Computed values

Q: What does r²SCAN+rVV10 give for GaSn3As5 (Cm)?
A: The E_f is -0.14 eV atom⁻¹.

Task: estimate the r²SCAN+rVV10 result for Ga3Bi5 (#12).
Answer: E_f 0.02 eV atom⁻¹

Task: estimate the DFT-r2SCAN result for CaFeAl2 (#63).
Answer: E_f -0.13 eV atom⁻¹

Q: What does DFT-r2SCAN give for LiCaAs (#189)?
A: The E_f is -1.23 eV atom⁻¹.

Q: What does DFT-r2SCAN give for VWNi2 (#2)?
A: The E_f is -0.12 eV atom⁻¹.

Q: What does DFT-r2SCAN give for NaCl-type cesium fluoride?
A: The E_f is -2.86 eV atom⁻¹.
Experiment gives it a formation enthalpy of -553.4 kJ/mol (298.15 K, evaluated thermochemical data).

Q: What does DFT-r2SCAN give for WN2 (P63/mmc)?
A: The E_f is 0.29 eV atom⁻¹.

Task: estimate the DFT-r2SCAN result for SrScO (P2/m) (no spin).
Answer: E_f -2.09 eV atom⁻¹

Task: estimate the r²SCAN+U result for double perovskite La2FeCrO6 (#14).
Answer: E_f -3.02 eV atom⁻¹

Q: What does DFT-HSE06 give for lithium selenogallate (#33)?
A: The E_f is -1.04 eV atom⁻¹.

Task: estimate the DFT-r2SCAN result for Mg4Cd2Pb3 (#71).
Answer: E_f -0.06 eV atom⁻¹

Q: What does r²SCAN+rVV10 give for BiCrBPTe6 (P1)?
A: The E_f is -0.18 eV atom⁻¹.

Q: What does r²SCAN+U+rVV10 give for TiSbCO5 (#12)?
A: The E_f is -2.02 eV atom⁻¹.

Task: estimate the r²SCAN+U result for CuMn(CO3)2 (P21/c).
Answer: E_f -1.55 eV atom⁻¹

Task: estimate the DFT-r2SCAN result for AlB (#63).
Answer: E_f 0.14 eV atom⁻¹

Q: What does DFT-r2SCAN give for Sc2Ir5SnB2 (#127)?
A: The E_f is -0.81 eV atom⁻¹.